DFT results

r²SCAN gives the (10-10) surface of WMo2 (P-3m1) (7.6 Å film) a work function of 4.19 eV. GGA-PBE gives the (0001) face of C40 HfSn2 (10.3 Å film) a work function of 3.99 eV. r²SCAN gives the (100) face of Pd2GaSb (Pmn2_1) (3.7 Å film) a work function of 4.53 eV. r²SCAN predicts that the (111) face of Au3Cu (Pm-3m) (11.5 Å film) has a work function of 5.12 eV. r²SCAN gives a sheet of NbSSe (remark: doubtful) a work function of 4.93 eV. AM05 predicts that the (10-10) face of Zr2AlN (P6_3/mmc) (14.0 Å film) has a work function of 3.18 eV. GGA-PBEsol gives the (001) surface of NiCu2 (I4/mmm) (21.1 Å film) a work function of 4.77 eV. LDA predicts that a (10-10) film of ScAgGe (about 8 Å thick (on the ordered crystal's own axes), with Zn for the outermost Ag) has a work function of 4.21 eV. GGA-PBE predicts that the (111) face of face-centered cubic palladium (15.9 Å film) has a work function of 5.22 eV. In experiments on it, the work function is 5.55 eV ((111) face). r²SCAN predicts that the (110) face of ordered Hf0.5Ti0.5Si2 (F222) (4.3 Å film) has a work function of 3.61 eV. GGA-PBE gives the (110) face of ordered Sc0.5In0.5N (P4/mmm) (4.6 Å film) a work function of 3.87 eV. GGA-PBEsol gives the (11-20) face of NiAs-type SnCu (4.1 Å film) a work function of 4.57 eV. rev-vdW-DF2 gives a sheet of PtSeTe (P3m1) (2 layers) (remark: doubtful) a work function of 5.14 eV. GGA-PBEsol predicts that a (110) film of SiO2 (silica) (about 12 Å thick, with S for the outermost O) has a work function of 3.93 eV. GGA-PBEsol gives the (100) face of Ba2Ni5Ge4 (C2/m) (5.4 Å film) a work function of 3.13 eV. AM05 gives the (001) surface of Hf3C2N (I4/mmm) (20.6 Å film) a work function of 3.14 eV.